monoclinic ordered In1.5Al0.5S3 (space group Cm, monoclinic), pressurized to 2 GPa by rVV10 -> lowest optical phonon at the zone centre (negative if imaginary) -40.97 cm⁻¹
NaC2S2 (space group C2/m) by PBEsol -> lowest optical phonon at the zone centre (negative if imaginary) 62.97 cm⁻¹, mean electronic relative permittivity 5.088, long-wavelength refractive index (mean over directions) 2.256
alpha-cristobalite GeO2, +1% isotropic strain within the (110) plane by r²SCAN+D3(BJ)-ATM -> lowest optical phonon at the zone centre (negative if imaginary) 72.84 cm⁻¹, mean electronic relative permittivity 2.803, long-wavelength refractive index (mean over directions) 1.674; vs experiment: unstrained GeO2 (P42/mnm): electronic permittivity 4.4 (along c); unstrained GeO2 (quartz, P3121): refractive index 1.735
trigonal MoAl2Ba3O9 (space group P-3m1, trigonal), pressurized to 4 GPa by PBEsol -> lowest optical phonon at the zone centre (negative if imaginary) 119.8 cm⁻¹
trigonal Co2MgSrSi2 (space group P-3m1, trigonal) by PBEsol -> lowest optical phonon at the zone centre (negative if imaginary) 110.8 cm⁻¹
orthorhombic AuBO2 (space group Fmmm, orthorhombic) by PBEsol -> lowest optical phonon at the zone centre (negative if imaginary) 85.89 cm⁻¹
tetragonal NbHfO4 (space group I-4m2, tetragonal) by vdW-DF3-opt2 -> lowest optical phonon at the zone centre (negative if imaginary) 126.9 cm⁻¹
orthorhombic Cd3S2Se (space group Immm, orthorhombic), pressurized to 1.5 GPa by r2SCAN -> lowest optical phonon at the zone centre (negative if imaginary) 64.90 cm⁻¹